{"compound": "C₇H₉NO₂S", "space_group": "P1, #1", "method": "HSE06+D3(BJ)", "remark": "doubtful", "hole mass (harmonic mean over directions) [m_e]": 2.858}
{"compound": "Co₃CrV₄", "space_group": "P4/mmm, #123", "method": "PBEsol", "lattice constant a [Å]": 2.866, "lattice constant c [Å]": 11.37, "density [g/cm³]": 7.690, "mean distance to the nearest neighbour [Å]": 2.468, "shortest distance from V to its first shell of neighbours [Å]": 2.456, "longest distance from V to its first shell of neighbours [Å]": 2.877}
{"compound": "Ru5Rh3", "space_group": "Im-3m", "system": "on the lattice of Ru5Co3", "method": "MS-B86bl", "density of states within about 0.2 eV of the Fermi level [states/eV per atom]": 1.382, "spin polarisation near the Fermi level [%]": -12.98, "largest spin moment on one atom [μB]": 1.045}
{"compound": "RhRb₅TeO₂", "space_group": "P4/mmm, #123", "method": "BEEF-vdW", "magnetic moment [μB/atom]": 0.22}
{"compound": "TiRuCoAl", "space_group": "Pmmm", "method": "LDA", "formation energy [eV/atom]": -0.72}
{"compound": "Sn₂HgCdAg₄S₄Se₄", "space_group": "P1, #1", "system": "3 GPa", "method": "PBEsol", "volume [Å³/atom]": 23.7}
{"compound": "PuSi (plutonium monosilicide)", "space_group": "Pnma, #62", "method": "PBEsol", "volume [Å³/atom]": 20.9, "experiment": "volume = 21.85 Å³/atom (diffraction)"}
{"compound": "Co₅Ti₃", "space_group": "Cmmm, #65", "method": "EAM (force field)", "remark": "doubtful: it relaxed to a cell whose proportions differ from the given one's by over 8%", "volume [Å³/atom]": 13.4}
{"compound": "C₂₀H₂₈Se₄", "space_group": "P-1, #2", "system": "lattice parameters set to C₂₀H₂₈S₄ values", "method": "r2SCAN+D4", "calculated band gap [eV]": 1.13}
{"compound": "Cu₃La₃Sb₄", "space_group": "I-43d, #220", "system": "biaxial ε_∥ = -0.75%, (110) plane", "method": "PET-OMat-S (machine-learned potential)", "energy relative to the unstrained cell [meV/atom]": 1.224, "mean in-plane stress, positive in tension [GPa]": -1.104}
{"compound": "Pb₄O₂TeSe", "space_group": "Amm2, #38", "method": "r2SCAN", "remark": "doubtful", "hole mass (harmonic mean over directions) [m_e]": 0.474}
{"compound": "1T-hafnium(IV) selenide", "space_group": "P-3m1, #164", "system": "uniaxial [0001] strain of +1.5%", "method": "rev-vdW-DF2", "volume [Å³/atom]": 25.2}
{"compound": "Pb₂Se₃", "space_group": "R-3m, #166", "system": "lattice parameters set to Sn₂Se₃ values", "method": "r2SCAN+rVV10", "calculated band gap [eV]": 0.00}
{"compound": "AlTaK₂O₆", "space_group": "P4/mmm, #123", "system": "ordered, space group P4/mmm, 33% unlike pairs", "method": "r2SCAN+D3(BJ)-ATM+SOC", "energy relative to the Fm-3m order [meV/atom]": 31.11}
{"compound": "TiZnCu₂S₄", "space_group": "Pmn2₁, #31", "method": "r2SCAN", "electron effective mass [m_e]": 1.67}
{"compound": "HgZn₅Ni₈Ge₂", "space_group": "Cmmm, #65", "system": "biaxial ε_∥ = +1.6%, (001) plane", "method": "SevenNet-0 (machine-learned potential)", "energy relative to the unstrained cell [meV/atom]": 2.592, "mean in-plane stress, positive in tension [GPa]": 2.093}